When the Ag2HgSiSeTe3 (010) surface (Cm, #8) (slab thickness = 8.8 Å) is calculated with HISS, the calculated energy gap is 2.18 eV.

When a (100) thin film of CaIrSn (slab thickness of about 11 Å, indexed in the ordered cell, Ca atoms nearest the surface replaced with La) is calculated with PBEsol, the calculated energy gap is 0.00 eV.

We ran TPSS on an ultrathin sheet of GeBi2Se4 (R3m, #160) (1 layer thick) (remark: doubtful: the gap is so narrow that the bands may be crossed or inverted) and found that its calculated energy gap is 0.02 eV.

When the (100) surface of Au2Ag (Pnma) (11.6 Å film) is calculated with HISS, the calculated energy gap is 0.00 eV.

We ran HSE06 on the (100) surface of CaAg2Ga (Pnma) (11.6 Å film) and found that its calculated energy gap is 0.00 eV.

We ran r2SCAN on the CaLa2ZrO6 (11-20) surface (R-3, #148) (slab thickness = 11.9 Å) and found that its calculated energy gap is 3.97 eV.

We ran PBEsol+DMFT on the CaMn4Ge6 (001) surface (I-42m, #121) (slab thickness = 13.1 Å) and found that its calculated energy gap is 0.00 eV.

When AgAu3Sb (C2/c, #15) is calculated with optB86b-vdW, the calculated energy gap is 0.00 eV.

We ran HSE06 on the SrZn2 (10-10) surface (P63/mmc, #194) (slab thickness = 15.0 Å) and found that its calculated energy gap is 0.00 eV.

We ran r2SCAN on the KNa4I5 (100) surface (Immm, #71) (slab thickness = 9.2 Å) and found that its calculated energy gap is 3.97 eV.

When CsLuTe2 (P63/mmc, #194) is calculated with optB88-vdW, the calculated energy gap is 1.44 eV.

When a sheet of TiF (R-3m) (1 layer) is calculated with HISS, the calculated energy gap is 0.00 eV.

We ran HSE06 on the Hf2Rh2In (100) surface (P4/mbm, #127) (slab thickness = 11.3 Å) and found that its calculated energy gap is 0.00 eV.

When Ti6CrIr5 (Cmmm, #65) is calculated with HSEsol, the calculated energy gap is 0.00 eV.

When the CaMgGe (100) surface (Pnma, #62) (slab thickness = 11.1 Å) is calculated with HSE06, the calculated energy gap is 0.42 eV.

When the (101) surface of MgPt5Zn4 (P4/mmm) (8.5 Å film) is calculated with HSE06, the calculated energy gap is 0.00 eV.

We ran HISS on Ca4AgAu3Pb8 (I-42m, #121) and found that its calculated energy gap is 0.00 eV.

When ScBiSe (P4/nmm, #129) is calculated with r2SCAN+SOC, the calculated energy gap is 0.00 eV.

We ran HSE12s on PdNi2InSb (P3m1, #156) and found that its calculated energy gap is 0.00 eV.

When IrPdSi2 (Pmc21, #26) is calculated with MVS, the calculated energy gap is 0.00 eV.

When the Pd2CuAl (100) surface (I4/mmm, #139) (slab thickness = 10.0 Å) is calculated with HSE06, the calculated energy gap is 0.00 eV.

We ran LDA on MgTe (R-3m) and found that its calculated energy gap is 1.80 eV. Experimentally, MgTe (F-43m) has a band gap of 3.6 eV.

When a (11-20) thin film of ZnAlPS (slab thickness of about 13 Å, indexed in the ordered cell, P atoms nearest the surface replaced with Sb) is calculated with sX-LDA, the calculated energy gap is 1.88 eV.

When Y2CI2 (R-3m, #166) is calculated with rev-vdW-DF2, the calculated energy gap is 0.42 eV.

We ran r2SCAN on Ni4Pt4Cu (I4/mmm, #139) and found that its calculated energy gap is 0.00 eV.

We ran r2SCAN50 on Sr2Ca3Bi2O2 (P-4m2, #115) and found that its calculated energy gap is 3.54 eV.

We ran r2SCAN on the Y6Au5Sn (010) surface (Cmmm, #65) (slab thickness = 7.6 Å) and found that its calculated energy gap is 0.00 eV.

We ran HSE06 on the TiNb2Mo4Al (10-10) surface (R-3m, #166) (slab thickness = 3.9 Å) and found that its calculated energy gap is 0.00 eV.

When the MgScRhPt (110) surface (F-43m, #216) (slab thickness = 8.9 Å) is calculated with PBEsol, the calculated energy gap is 0.00 eV.

We ran HSE06 on the TiBi2 (101) surface (I4/mcm, #140) (slab thickness = 11.2 Å) and found that its calculated energy gap is 0.00 eV.

We ran LDA on the (010) surface of Sc2Te3 (P21/m) (10.1 Å film) and found that its calculated energy gap is 0.71 eV.

We ran BEEF-vdW on the LaPtGa2Al (100) surface (Imm2, #44) (slab thickness = 8.5 Å) and found that its calculated energy gap is 0.00 eV.